Simulation summary

| Compound | Space group | Case | Theory | Remark | Result | experiment |
|---|---|---|---|---|---|---|
| ZrGeSiN4 | No. 8 | - | DFT-PBE | doubtful: the gap is so narrow that the bands may be inverted | electron effective mass 0.19 m_e | - |
| CdBe$_{2}$Ge$_{2}$ | No. 129 | - | DFT (LDA) | - | volume 14.9 Å³/atom | - |
| Sr$_{2}$TiSnO$_{6}$ | No. 25 | - | optB86b-vdW | doubtful | electron effective mass 1.15 m_e | - |
| K$_{5}$AgSe$_{3}$ | No. 189 | -1.5% equibiaxial strain in (0001) | HSE06@PBE | - | theoretical band gap 1.94 eV | - |
| trigonal lithium niobate | - | at 6 GPa | DFT-PBEsol | - | lattice constant a 5.047 Å; lattice constant c 13.65 Å; density 4.891 g/cm³; mean distance to the nearest neighbour 1.900 Å; shortest distance from Li to its first shell of neighbours 1.982 Å; longest distance from Li to its first shell of neighbours 2.197 Å | LiNbO3 (ferroelectric R3c) at ambient pressure: a = 5.143, c = 13.844 Å (hexagonal setting, XRD); LiNbO3 (point group 3m, R3c) at ambient pressure: density 4.7 g/cm³ (single crystal) |
| rhombohedral antimony triiodide | - | - | PBE+D3(BJ) | - | volume 40.4 Å³/atom | volume 42.20 Å³/atom (diffraction) |
| PtCuAl4 | P4/mmm | - | DFT (r2SCAN) | - | volume 16.7 Å³/atom | - |
| La$_{2}$ScAlO$_{6}$ | No. 187 | - | DFT (r2SCAN) | - | formation energy -3.59 eV/atom | - |